Calculated properties

LiFe₂P₂ in Fmmm, No. 69 by DFT (PBEsol) => mean atomic volume 12.4 Å³ per atom
Pd₆Ag₅Bi in Cmmm, No. 65 by r2SCAN+rVV10 => mean atomic volume 16.3 Å³ per atom
SrAuAg in P-6m2, No. 187 by MACE-MPA-0 (machine-learned potential) => mean atomic volume 27.1 Å³ per atom
laurite (ruthenium(IV) sulfide) by DFT (PBEsol) => mean atomic volume 14.5 Å³ per atom [experiment: volume 14.72 Å³/atom (diffraction)]
V₅FeC₂ in Pmn2₁, No. 31 by r2SCAN meta-GGA => mean atomic volume 10.5 Å³ per atom
NaLiV₂Se₃S in C2/m, No. 12 by MACE-MPA-0 (machine-learned potential) => mean atomic volume 18.6 Å³ per atom
Hg₈N₄ICl₃ in P-3m1, No. 164 by DFT (PBEsol) => mean atomic volume 26.5 Å³ per atom
Cd2Hg2Zn4SeS7 in Pm by Stillinger-Weber (force field) => mean atomic volume 22.7 Å³ per atom
MnFeNiGa in F-43m, No. 216 by PET-OMat-S (machine-learned potential) => mean atomic volume 11.9 Å³ per atom
SrMn₂Si₂ in Fmmm, No. 69 by HSE06 hybrid DFT => mean atomic volume 20.4 Å³ per atom
NaBi3O4Br2 in Amm2 by PET-OMat-S+D3(BJ) (machine-learned potential) => mean atomic volume 19.3 Å³ per atom
MgYCu2 in Fm-3m by PET-OMat-S (machine-learned potential) => mean atomic volume 18.3 Å³ per atom
Ag2GeTe3 in Cc by HSE06 hybrid DFT => mean atomic volume 31.5 Å³ per atom
MgIn₂SiO₆ in I4/m, No. 87 by HSE06 hybrid DFT => mean atomic volume 10.0 Å³ per atom
Hf₃Cu₅ in P4/mmm, No. 123 by DFT (PBEsol) => mean atomic volume 15.0 Å³ per atom
NbCoAl₅ in P4/mmm, No. 123 by DFT (PBEsol) => mean atomic volume 15.1 Å³ per atom
HfSn₂S₂Se₄ in C2/m, No. 12 by PET-OMat-S+D3(BJ) (machine-learned potential) => mean atomic volume 24.6 Å³ per atom
BiTeS in C2/m, No. 12 by PET-OMAD-S (machine-learned potential) => mean atomic volume 29.7 Å³ per atom
Ta3NbNi4Si4 in Pm by SevenNet-l3i5 (machine-learned potential) => mean atomic volume 13.6 Å³ per atom
InAl₃As₂Sb₂ in P3m1, No. 156 by MACE-MPA-0 (machine-learned potential) => mean atomic volume 27.8 Å³ per atom
calcium pyrotantalate in C2/m, No. 12 by DFT (PBEsol) => mean atomic volume 15.9 Å³ per atom [experiment: Ca2Ta2O7 (Fd-3m): volume 12.67 Å³/atom (diffraction)]
K3ScH2F4 in C2/m by PET-MAD-S 1.6 (machine-learned potential) => mean atomic volume 17.5 Å³ per atom
BiSO₃F in P2₁/m, No. 11 by r2SCAN meta-GGA => mean atomic volume 17.4 Å³ per atom
TiIn₃ in I4/mmm, No. 139 by DFT (PBEsol) => mean atomic volume 20.5 Å³ per atom